First-principles data

crystal  symmetry  theory  V/N [Å3/atom]  measured
NbON  Pca2₁, #29  r2SCAN  10  NbON (P21/c): volume 10.65 Å³/atom (diffraction)